First-principles data

crystal; space group; system; observed; method; remark; result
La2ZnO4; Cmce; -; -; r2SCAN; -; volume 14.0 Å³ per atom
SrAu2SiSe4; I222; -; -; a photodiode's simulation (drift-diffusion, with HSE06's gap and carriers and r2SCAN+rVV10's spectrum); for evenly absorbed light, since the calculation absorbs none; "photodiode bandwidth 2.40 GHz; saturation current density 582.6 A/cm²"
Zr3Ir; I-42m; -; -; r2SCAN; -; "largest atomic moment 0.14 μB; magnetisation 0.03 T; size of the spin polarisation at Fermi level 8 %; lead of parallel spins over the best other order 5 meV per magnetic atom"
Na2Ni3O5; P-1; start: HSE06; -; spin-polarised G0W0 from HSE06; -; margin from the conduction edge up to the lowest empty d level by G0W0 from HSE06 0.00 eV
Hf3SnO8; P1; -; Hf3SnO8 (alloy, Pbcn): linear thermal expansion coefficient = 4 10⁻⁶/K (303 to 1073 K, approximate mean over 30 to 800 degC); PBEsol; -; "mean linear thermal expansion at 300 K in the full quasi-harmonic approximation by PBEsol 5.3 10⁻⁶/K; share of the positive part of the expansion at 300 K that modes with a negative Grüneisen parameter cancel, by PBEsol 1 %; lowest thermal expansion in any direction at 300 K by PBEsol 0.1 10⁻⁶/K; highest thermal expansion in any direction at 300 K by PBEsol 12.6 10⁻⁶/K"
Li7SbO6; R3; -; -; r2SCANh; -; "calculated least direct gap 5.71 eV; density 3.48 g/cm³; energy above competing phases 24 meV/atom"
Ba2CaGe2N2; P2_1/m; -; -; phonons alone in PBEsol, at 300 K; -; mean free path of electrons at 300 K 9.7 nm
Fe7Ni2; C2/m; -; -; PBEsol; -; "phonon-limited resistivity at 300 K along the best direction 6.77 μΩ cm; mean spin polarisation of a current that phonons alone scatter 91 %; size of the mean spin polarisation of a current that phonons alone scatter 91 %; largest spin polarisation along any direction of a current that phonons alone scatter 95 %"
La4Ga3Ge; Pmm2; -; -; r2SCAN; -; calculated band gap 0.00 eV
SiTe; R3m; -; -; r2SCAN+rVV10; -; "shear modulus 39 GPa; Young's modulus 89 GPa"
Co2MnAl; Fm-3m; -; saturation moment per atom = 1.01 μB (bulk); r2SCAN; -; net moment 1.03 μB per atom
Ba2YInSe5; Cmc2_1; temperature: 300; -; HSE06; -; "lattice thermal conductivity in its best direction at 300 K by the Boltzmann equation in HSE06 2.39 W/(m K); mean lattice thermal conductivity with one isotope of each element at 300 K by the Boltzmann equation in HSE06 1.39 W/(m K); share of the heat-carrying phonons' scattering that is by four-phonon collisions at 300 K by the Boltzmann equation in HSE06 8.5 %; free path beyond which half of the heat is carried at 300 K by the Boltzmann equation in HSE06 17.7 nm; lattice thermal conductivity along a at 300 K by the Boltzmann equation in HSE06 2.39 W/(m K); lattice thermal conductivity along b at 300 K by the Boltzmann equation in HSE06 0.74 W/(m K)"
Zn8Se7S; F-43m; -; -; HSE06; -; net moment 0.00 μB per atom
LiI; P6_3mc; -; -; AMSET without the carriers' screening of phonons (r2SCAN's bands fitted to HSE06's, with spin-orbit coupling); -; "mobility of holes at 600 K by AMSET 3 cm²/(V s); peak power factor with holes at 600 K by AMSET 4.5 μW/(cm K²); Seebeck coefficient with 10¹⁹ holes per cm³ at 600 K by AMSET 478 μV/K; peak figure of merit with holes at 600 K for an assumed lattice 0.23; mobility of holes at 600 K by AMSET along the second-best axis 3 cm²/(V s); rate at which polar phonons scatter holes in the pure crystal at 600 K 345.2 per ps"
In2AlN3; Cmc2_1; -; -; DD-r2SCANH with spin-orbit coupling; -; excess of the least direct gap over the band gap by DD-r2SCANH 0.00 eV
YPt2Au3; P-62m; -; -; r2SCAN; -; bulk modulus 112 GPa